Calculated properties

With r2SCAN+D4, we obtain for bulk Janus 2H-MoSeS a calculated minimum vertical gap between the valence and conduction bands of 1.62 eV.
With r2SCAN+rVV10, we obtain for TlK4Cs2P3 [P1, #1] a net magnetization of 0.00 μB per atom.
With r2SCANh, we obtain for LiNbO3-type SnZnO3 [R3c, #161] an E_f of -1.75 eV atom⁻¹.
With r2SCAN, on the structure from r2SCAN, of the electrons alone, at long wavelengths, we obtain for anticotunnite Na2S a r2SCAN refractive index of 1.879 and a Δn (r2SCAN) of 0.010.
Calculations on Bi3LiO4Br2 [Amm2, #38] with r2SCAN+rVV10 yield an E_f of -1.48 eV atom⁻¹.
Calculations on Mg3BN3 [P-6m2, #187] with HSE06 yield a V/N of 12.4 A^3/atom. In experiments on Mg3BN3 (P63/mmc), the volume is 12.46 Å³/atom (diffraction).
Calculations on ZrCeSr2O6 [P21/c, #14] with r2SCAN+U yield a calculated minimum vertical gap between the valence and conduction bands of 2.85 eV.
Calculations on Y3Co2 [Pnnm] with r²SCAN yield an E_f of -0.04 eV atom⁻¹.
With r2SCAN+rVV10, we obtain for ZrCaK2Se4 [C2/m, #12] a V/N of 27.4 A^3/atom.
Calculations on Ga2CaN2 [P63/mmc, #194] with HSE06 yield a calculated E_gap of 2.42 eV.
Calculations on Rb2AsTe3 [P-1, #2] with r2SCAN+rVV10 yield a V/N of 38.8 A^3/atom.
With r²SCAN, we obtain for Ni6WV [P4/mmm, #123] an E_f of -0.13 eV atom⁻¹.